InGaS3 (indium gallium sulfide) (R3c), (11-20) face, 9.5 Å thick | PBEsol | mean distance to the nearest neighbour: 2.322 Å | distance between the film's outermost nuclei: 9.384 Å | shortest distance between two atoms: 2.213 Å
HfPtS2Se2 (Imm2), substitutional Al impurity at the Hf site (Al_Hf), 1 out of 4 | PBE | substitution energy: 2.02 eV
InGaAlP3 (P3m1) | HSE06+D3(BJ) | calculated widest gap near the Fermi level: 1.980 eV | calculated gap between filled and empty levels: 1.980 eV
MnP (manganese phosphide), (100) slab, around 8 Å in thickness | LDA (VWN) | density of states within about 0.2 eV of the Fermi level: 0.872 states/eV per atom | spin polarisation near the Fermi level: -10.31 % | largest spin moment on one atom: 2.266 μB
Hf3W3Sb2 (R32) | PBEsol | density of states within about 0.4 eV of the Fermi level: 0.564 states/eV per atom
ordered Hg0.5Zn0.5O (P3m1) | PBEsol | lattice constant a: 3.324 Å | lattice constant c: 5.922 Å
ordered Mg0.5Zn0.5O (R-3m), substitutional Ag impurity at the Mg site (Ag_Mg), 1 out of 7 | r2SCAN0 | calculated widest gap near the Fermi level: 2.241 eV | calculated gap between filled and empty levels: 1.802 eV | net spin moment of the cell: 1 μB | largest spin moment on one atom: 0.457 μB; vs observed: Mg0.5Zn0.5O (alloy): band gap = 4.5 eV (film)
β-GaSe (P63/mmc), Cl substituting for Se, under +2.4% of biaxial strain in the (0001) plane, 1 in 16 | PBEsol+D3(BJ) (remark: doubtful) | net spin moment of the cell: 0.412 μB | largest spin moment on one atom: 0.031 μB
NiZnSn8 (C222) | PBE | volume: 24.9 Å³/atom
MnP-type GePd(010) slab, 7.1 Å thick | r²SCAN | work function: 4.55 eV
rocksalt SeSn | WC (remark: doubtful: the gap is so narrow that the bands may be crossed or inverted) | calculated band gap: 0.02 eV; vs observed: SeSn (orthorhombic GeS type, Pnma): band gap = 0.9 eV
InGaAl2Se6 (P1) | MACE-MPA-0 (machine-learned potential) | volume: 27.2 Å³/atom
intermetallic ThCu2(11-20) slab (P6/mmm), 10.8 Å thick | r2SCAN+SOC | calculated band gap: 0.00 eV
ordered In0.5Ga0.5P(11-20) slab (P3m1), 8.1 Å thick | PBE | mean distance to the nearest neighbour: 2.405 Å | distance between the film's outermost nuclei: 6.737 Å | shortest distance between two atoms: 2.326 Å
ordered Hg0.5Zn0.5Se0.5Te0.5 (P3m1) | Stillinger-Weber (force field) | lowest optical phonon at the zone centre (negative if imaginary): 56.52 cm⁻¹
Sb2SeTe2 (R3m) | PBE+D3(BJ) | volume: 29.5 Å³/atom; vs observed: Sb2SeTe2 (R-3m): volume = 30.32 Å³/atom (302 K, diffraction)
FeGa3 (P42/mnm), (100) surface, 9.3 Å film | PBEsol (remark: doubtful) | surface energy: 2.05 J/m2
In5AlN6 (Cm), Sn substituting for In (site 4 of 5), 1 in 15 | PBEsol | calculated gap between filled and empty levels: 0.000 eV
ordered W0.5Mo0.5O3 (Pm), two-dimensional (2D) nanosheet, N = 2 layers | PBE (remark: doubtful) | ionization energy: 7.55 eV
Sr2TiNbO6 (P4/mmm) | r²SCAN | density of states within about 0.4 eV of the Fermi level: 0.212 states/eV per atom
B32 LiZn(111) slab, 14.2 Å thick | PBE | surface energy: 0.69 J/m2
NbP (niobium phosphide) (I41md), (110) face, 4.7 Å thick | PBE | work function: 4.61 eV
Sn3PbSe4 (tin lead selenide) (Pm-3m) | r²SCAN | volume: 27.8 Å³/atom
low-cristobalite AlPO4 (C2221) | HSE06 | calculated band gap: 7.38 eV; vs observed: AlPO4 (phase not stated): optical gap = 8.1 eV
Cl6Cs2GeHg (Amm2), neutral Cs vacancy (V_Cs), 30-atom cell, chemical potentials of the pure elements | PBEsol | formation energy: 4.06 eV
ordered Hf0.5Zr0.5As (P-6m2), substitutional Sb impurity at the As site (Sb_As) (next to 3 Hf and 3 Zr), 25% Sb doping | PBE | density of states within about 0.4 eV of the Fermi level: 0.506 states/eV per atom
GeS4Zn2(101) slab (I-42m), 4.7 Å thick | PBE | ionization energy: 6.10 eV
PtCu2 (P21/m), (001) surface, 12.8 Å film | WC | density of states within about 0.2 eV of the Fermi level: 0.461 states/eV per atom
Ni2InSb (nickel indium antimonide) (Pmn21), (100) face, 3.8 Å thick | PET-OMat-S (machine-learned potential) | surface energy: 0.78 J/m2
V (Im-3m) | PBEsol | density of states within about 0.4 eV of the Fermi level: 1.629 states/eV per atom
ordered Ba0.5Sr0.5Ga1.5Al0.5(11-20) slab (P3m1), 8.8 Å thick | LDA | calculated band gap: 0.00 eV
α-Al2O3(0001) slab (R-3c), 6.5 Å thick | HSE06@PBE | electron affinity: 1.55 eV; vs observed: Al2O3 (phase not stated): electron affinity = 1.92 eV